trigonal Ru2NiGe2Si (space group #156)
functional: DFT-PBE
remark: doubtful: it includes the strain energy of another functional's geometry
formation energy: -0.13 eV/atom

tetragonal Na2TaNbO6 (sodium tantalum niobium oxide) (space group #99)
functional: DFT-PBE
formation energy: -2.59 eV/atom

Y2Ga3AlN6 (space group Cm)
functional: PET-OMAD-S (machine-learned potential)
formation energy: -0.99 eV/atom

CsKSnCl6 (space group P4/nmm)
functional: DFT-PBE
remark: doubtful: it includes the strain energy of another functional's geometry
formation energy: -1.52 eV/atom

monoclinic InGa3Al2As6 (indium gallium aluminum arsenide) (space group #8)
functional: SCAN
remark: doubtful: it includes the strain energy of another functional's geometry
formation energy: -0.43 eV/atom

orthorhombic intermetallic LaNiInGa (space group #65)
functional: vdW-DF
formation energy: -0.45 eV/atom

rhombohedral BiGaN2 (bismuth gallium nitride) (space group #166)
functional: PET-MAD-S 1.6 (machine-learned potential)
formation energy: 0.47 eV/atom

ZrTiO2S2 (space group Cmmm)
functional: DFT-PBEsol
formation energy: -2.15 eV/atom

tetragonal YAlN2 (yttrium aluminum nitride) (space group #123)
functional: DFT-PBEsol
formation energy: -1.14 eV/atom

IrPt2PdSi4 (space group Pm)
functional: DFT-PBE
formation energy: -0.67 eV/atom

CdHgSSe (space group R3m)
functional: PET-OMat-S (machine-learned potential)
formation energy: -0.38 eV/atom

rhombohedral InAlO3 (indium aluminum oxide) (space group #161)
functional: DFT-PBE
remark: doubtful: it includes the strain energy of another functional's geometry
formation energy: -2.20 eV/atom

monoclinic Li3Co2VO6 (lithium cobalt vanadium oxide) (space group #12)
functional: DFT-PBEsol
formation energy: -1.83 eV/atom

trigonal PbSi3C2Ge2 (space group #156)
functional: MACE-MPA-0 (machine-learned potential)
remark: doubtful: it includes the strain energy of another functional's geometry
formation energy: 0.28 eV/atom

hexagonal Ca3SeTe2 (space group #187)
functional: PBEsol+D3(BJ)
formation energy: -1.73 eV/atom

cubic PbTiO3 (space group Pm-3m)
functional: MACE-MPA-0 (machine-learned potential)
formation energy: -2.43 eV/atom
lab value: PbTiO3 (P4mm): formation enthalpy -1195 kJ/mol, or -2.4765 eV/atom (298 K)

monoclinic Cs2Cr6O13 (cesium chromium oxide) (space group #12)
functional: PBE+U
formation energy: -1.97 eV/atom

W3VO8 (space group C2/m)
functional: WC
formation energy: -2.23 eV/atom

trigonal CdZnAsI (space group #156)
functional: revPBE+D3(BJ)
remark: doubtful: it includes the strain energy of another functional's geometry
formation energy: -0.29 eV/atom

tetragonal Rb6PbO5 (rubidium lead oxide) (space group #107)
functional: MACE-MPA-0 (machine-learned potential)
formation energy: -1.17 eV/atom

orthorhombic Hf3SiO4 (space group #44)
functional: DFT-PBEsol
formation energy: -2.19 eV/atom

tetragonal ZnCuO2 (zinc copper oxide) (space group #123)
functional: DFT-PBE
formation energy: -0.63 eV/atom

triclinic intermetallic CoCu4 (space group #2)
functional: revPBE
remark: doubtful: it includes the strain energy of another functional's geometry
formation energy: 0.18 eV/atom

beta-LiAl (space group Fd-3m)
functional: MACE-MPA-0 (machine-learned potential)
formation energy: -0.18 eV/atom
lab value: formation enthalpy -48.6 kJ/mol, or -0.252 eV/atom (experimental value quoted from Barin's thermochemical tables)

hexagonal HfN (hafnium nitride) (space group #194), starting from the P63/mmc structure
functional: r2SCAN+rVV10
remark: doubtful: it includes the strain energy of another functional's geometry
formation energy: -2.04 eV/atom
lab value: HfN (cubic, Fm-3m): formation enthalpy -88.24 kcal/mol

trigonal ordered Ge0.25Si0.75O2 (space group #143)
functional: DFT-r2SCAN
remark: doubtful: it includes the strain energy of another functional's geometry
formation energy: -2.69 eV/atom

cubic NbSi2 (niobium silicide) (space group #225)
functional: PBE+rVV10L
formation energy: 0.35 eV/atom
lab value: NbSi2 (P6222): formation enthalpy -161.1 kJ/mol (powder, 298 K, direct synthesis calorimetry)

HfTa3Al2C2 (space group P3m1)
functional: DFT-r2SCAN
formation energy: -0.67 eV/atom

tetragonal GeGa2Te4 (space group #119)
functional: LAK
remark: doubtful: it includes the strain energy of another functional's geometry
formation energy: 0.08 eV/atom

tetragonal Sc3Ta2N3O4 (space group #119)
functional: DFT-PBE
remark: doubtful: it includes the strain energy of another functional's geometry
formation energy: -2.11 eV/atom

tetragonal SiAl2 (space group #139)
functional: DFT-PBE
formation energy: 0.14 eV/atom

orthorhombic GeBi2S2Te2 (space group #44)
functional: DFT-PBEsol
formation energy: -0.14 eV/atom